formula; space group; case; theory; remark; V/N [Å³/atom]; experiment
Pb2ZrTiO6 (PZT 50/50); Pmm2, #25; biaxial ε_∥ = +0.5%, (001) plane; GGA-PBEsol; -; 13.6; -
Zn4S2SeTe; P3m1, #156; ordered, space group P3m1, 20% unlike pairs; PET-MAD-S 1.6+D3(BJ) (machine-learned potential); -; 22.1; -
ScZnInC2; P-4m2; -; GGA-PBE; -; 15.6; -
LaYAl2O6; P4/mmm; -; GGA-PBEsol; -; 10.3; -
hexagonal lanthanum chloride; -; -; GGA-PBEsol; -; 26.0; -
ScV3As5 (scandium vanadium arsenide); P-62m, #189; under an applied pressure of 6 GPa; GGA-PBEsol; -; 21.1; -
TlAlF4 (thallium tetrafluoroaluminate); P4/mmm, #123; uniaxially strained by -1.5% along [001]; GGA-PBEsol; -; 13.9; unstrained TlAlF4 (P4/mmm): volume 13.87 Å³/atom (diffraction)
Ge2BiSb3Te8; Cm; -; rev-vdW-DF2; -; 31.9; -
IrMoO5 (iridium molybdenum oxide); Amm2, #38; biaxial ε_∥ = +2.4%, (001) plane; r²SCAN; -; 13.6; -
tiemannite (mercury selenide); -; -; GGA-PBEsol; -; 29.0; volume 28.07 Å³/atom (diffraction)
ZrTi2PdSi4 (zirconium titanium palladium silicide); Pmmm, #47; -; r²SCAN; -; 15.2; -
alpha-quartz germania; -; -; GGA-PBE; -; 14.4; volume 13.54 Å³/atom (298 K, diffraction)
Hf3SiO8; P2/m; at 10 GPa; GGA-PBEsol; -; 10.8; -
Li-La-Bi compound LiLaBi2; P4/nmm, #129; -; PET-OMat-S (machine-learned potential); -; 28.8; -
AgInTe2 (silver indium telluride); P-4m2, #115; -; GGA-PBEsol; -; 33.1; AgInTe2 (I-42d): volume 33.02 Å³/atom (diffraction)
Fe-Pt-Pd-Ni compound FePtPdNi; Pmmm, #47; -; SevenNet-0 (machine-learned potential); -; 13.5; -
hexagonal WSi2; P6422; -; SCAN; -; 13.2; WSi2 (I4/mmm): volume 13.48 Å³/atom (diffraction)
Pt2GeSi; P21; -; GGA-PBEsol; -; 15.5; -
InGaSb2; P3m1; -; PBEsol+D3; -; 31.5; -
Ti5C2N3; I4/mmm; +3% uniaxial strain along [001]; GFN1-xTB (tight binding); -; 9.6; -
GaInN2 (gallium indium nitride); R-3m, #166; -; GGA-PBE; -; 11.4; -
Ag-Al compound AgAl; P-6m2, #187; biaxial ε_∥ = +2.4%, (0001) plane; EAM (force field); doubtful: it relaxed to a cell whose proportions differ from the given one's by over 8%; 17.3; unstrained AgAl (R-3m): volume 17.18 Å³/atom (diffraction)
MgMn2O4 (magnesium manganite); I4_1/a, #88; -; GGA-PBEsol; not the ground state; 10.7; MgMn2O4 (I41/amd): volume 10.88 Å³/atom (diffraction)
RbNaO (rubidium sodium oxide); P4/nmm, #129; under an applied pressure of 6 GPa; GGA-PBEsol; -; 18.1; -